CuMg9O10 (copper magnesium oxide) [P-3m1] | DFT (PBE) | formation energy per atom: -2.43 eV/atom
chalcopyrite AgInSe2 [I-42d] | DFT (r2SCAN) | formation energy per atom: -0.54 eV/atom; vs experiment: formation enthalpy -241.8 kJ/mol
CuSb (copper antimonide) [P63/mmc] | r²SCAN+rVV10 | net magnetization: 0.00 μB/atom
Ba3Ir2O9 (barium iridium oxide) [R-3m] | DFT (r2SCAN) | maximum on-site magnetic moment: 0.92 μB | saturation magnetization: 0.00 T | magnetic energy difference ΔE = E_other − E_FM (lowest-energy other order): -139 meV per magnetic atom
elpasolite Cs2LiYCl6 [Fm-3m] | r²SCAN+rVV10 | net magnetization: 0.00 μB/atom
ZnMn4S5 (zinc manganese sulfide) [I-4m2] | r²SCAN+rVV10 | net magnetization: 0.00 μB/atom
RbFeCr2O8 (rubidium iron chromium oxide) [C2/m] | r²SCAN+U | atomic volume: 16.0 Å^3/atom
intermetallic SrCaPb [Pnma] | DFT (r2SCAN) | atomic volume: 35.7 Å^3/atom; vs experiment: volume 35.84 Å³/atom (diffraction)
KIO3 [R3c] | hybrid DFT (HSE06) | calculated minimum vertical gap between the valence and conduction bands: 4.34 eV | ρ: 3.85 g cm⁻³; vs experiment: KIO3 (P1): optical gap 4.02 eV (single crystal, 298 K, optical absorption edge), density 3930 kg/m³ (305 K)
Fe2CrBr6 (iron chromium bromide) [P21/c] | a study of an altermagnet's splitting in HSE06 (with r²SCAN+U+rVV10's k-mesh correction) (remark: from a coarse k-mesh) | average altermagnetic spin splitting (HSE06): 0.012 eV
intermetallic LuCo2Be4 [P42/mnm] | DFT (r2SCAN) | atomic volume: 11.0 Å^3/atom
CrV3N4 [P-6m2], no spin | DFT (PBE) | shear modulus: 259 GPa | tensile modulus: 619 GPa
Al2GeO5 [C2/c] | hybrid DFT (HSE06) | calculated energy gap: 6.18 eV
BiZnO2Cl [P4mm], compare: mixture | DFT (PBE) | PBE-optimized volume: 18.60 Å^3/atom | formation energy ΔE_f at the Perdew–Burke–Ernzerhof level: -1.309 eV/atom
KBePO4 [P63] | hybrid DFT (HSE06) | calculated minimum vertical gap between the valence and conduction bands: 7.47 eV
Eu2ZnH4Cl2 [C2] | r²SCAN+U, with Eu²⁺ and U = 5 eV | position of the lowest unoccupied 4f level (r2SCAN+U): 10.9 eV | energy position of the topmost occupied 4f state from r²SCAN+U: 0.5 eV
Sr2Mn5Sb4F2 [P-4m2] | DFT (r2SCAN) | formation energy per atom: -1.31 eV/atom
KGd4O2N3 [R-3m] | DFT (r2SCAN) (remark: the magnetic order is undecided) | maximum on-site magnetic moment: 6.92 μB | saturation magnetization: 2.05 T | magnetic energy difference ΔE = E_other − E_FM (lowest-energy other order): 0.0 meV per magnetic atom
MnRhO3 (manganese rhodium oxide) [R3] | hybrid DFT (HSE06) | atomic volume: 10.3 Å^3/atom
Cs2TcBr6 [Fm-3m] | DFT (r2SCAN) | maximum on-site magnetic moment: 2.23 μB | saturation magnetization: 0.00 T | magnetic energy difference ΔE = E_other − E_FM (lowest-energy other order): -6 meV per magnetic atom
NbRhP (niobium rhodium phosphide) [Pnma] | DFT (r2SCAN) | ρ: 8.85 g cm⁻³ | decomposition energy ΔE_d (compound minus competing phases): -60 meV per atom | cohesive energy of the solid: 6.06 eV/atom | DOS at the Fermi level: 0.59 per eV per atom
RbCuC2 (rubidium copper carbide) [P42/mmc] | hybrid DFT (HSE06) | formation energy per atom: 0.26 eV/atom
TlAlCr2O8 (thallium aluminum chromium oxide) [C2/m] | r²SCAN+rVV10 | ρ: 4.45 g cm⁻³ | decomposition energy ΔE_d (compound minus competing phases): -29 meV per atom | cohesive energy of the solid: 5.10 eV/atom
BaNi2TeO8 [C2/m], no spin | r²SCAN+U | atomic volume: 14.0 Å^3/atom